With GGA-PBE, we obtain for a (010)-oriented surface of La2YLuO6 (lanthanum yttrium lutetium oxide) (Cm) (film 7.6 angstroms in thickness) a ⟨d_NN⟩ of 2.210 Å, a slab thickness between the outermost nuclei of 6.387 Å and a smallest interatomic separation of 2.098 Å.

Experiment gives undoped Sb2S3 (Pnma) a band gap of 1.62 eV. With PBE+D3, we obtain for a neutral sulfur antisite on the antimony site (3-fold site) in Sb2S3 (C2/m) (30 atoms/cell) a computed largest gap near E_F of 0.221 eV and a computed energy of the lowest unoccupied state relative to the highest occupied state of 0.186 eV.

With HSE, we obtain for a neutral Sb-on-Ga antisite (site 1 of 3) in Ga3Al2Sb5 (Cm) (30-atom cell) (remark: doubtful) a net spin magnetic moment per cell of 0.000 μB.

Measurements on NiSi (Pnma) find a work function of 4.82 eV. Calculations on a (001)-oriented surface of orthorhombic NiSi (Pnma) (film 10.9 angstroms in thickness) with vdW-DF-C09 yield an E_vac − E_F of 4.3 eV.

With PET-OMat-S (machine-learned potential), we obtain for bismuth incorporated on the selenium sublattice in a sheet of SiSSe (1-in-12 replacement) an energy of substitution of 2.2 eV.

Calculations on ordered Hf0.25Zr0.25Ti0.5O2 (C222) with GGA-PBE yield a frequency of the highest optical mode at Γ in the computed cell of 820.6 cm⁻¹.

In experiments on undoped SiO2 (quartz, P3121), the band gap is 9.0 eV (approximate). With PBE0@PBE, we obtain for a neutral oxygen vacancy in α-cristobalite SiO2 (24 atoms/cell) a computed largest gap near E_F of 7.727 eV and a computed energy of the lowest unoccupied state relative to the highest occupied state of 7.727 eV.

Experiment gives Zn0.75Mg0.25S (alloy, P63mc) a band gap of 3.95 eV (film, 300 K, optical transmission). Calculations on MgZn3S4 (P3m1) with RPBE yield a computed direct band gap of 2.845 eV.

With PBE+D3(BJ), we obtain for ordered HfSe1.5S0.5 (Cm) (remark: doubtful) an electron effective mass m* of 0.43 m_e.

Calculations on a (0001)-oriented surface of Sn (P63/mmc) (slab thickness 7.7 Å, H-passivated) with GGA-PBE yield an IP of 4.7 eV.

With r²SCAN+rVV10, we obtain for the Ta-Mo compound Ta3Mo (P4/mmm) (remark: doubtful: it includes the strain energy of another functional's geometry) a mixing enthalpy (reference states: Mo and Ta, both in space group Im-3m) of -71.91 meV/atom.

As measured, SnSe2 (P-3m1) has an electron affinity of 5.18 eV (n-type). With HSE06@PBE, we obtain for a two-dimensional (2D) nanosheet of 1T-SnSe2 (P-3m1) (4 layers thick) a conduction band minimum below the vacuum level of 5.1 eV.